Hf2NbCo9 [R-3m] (on the lattice of Hf2ZrCo9) was studied in PBEsol, where its calculated band gap equals 0.00 eV.
Within LDA (VWN), ScPd3B [Pm-3m] (at the lattice parameters of LaPd3B) is found to have a calculated band gap of 0.00 eV.
Within LDA, In4NP2Sb [Pm] is found to have a calculated band gap of 0.00 eV.
Ag2Mo2O7 [P-1] (-2% biaxial strain in the (100) plane) was studied in r2SCANh, where its calculated band gap equals 3.11 eV. As measured, unstrained Ag2Mo2O7 (P-1) has a band gap of 2.63 eV (diffuse reflectance).
Within LDA, ZrP2O6H2 [P-3m1] (on the lattice of ZrP2O6F2) is found to have a calculated band gap of 4.39 eV.
Within MS1, MgZr3As [Pm-3m] is found to have a calculated band gap of 0.00 eV.
Within r2SCAN+SOC, zinc sulphide (ZnS) [P3m1] is found to have a calculated band gap of 2.72 eV. When ZnS (phase not stated) is measured, the band gap is 3.68 eV (bulk, approximate value).
C3H3BrN2S3 [P2_1/m] (-1.5% (001) biaxial strain) was studied in r2SCAN+rVV10, where its calculated band gap equals 1.56 eV.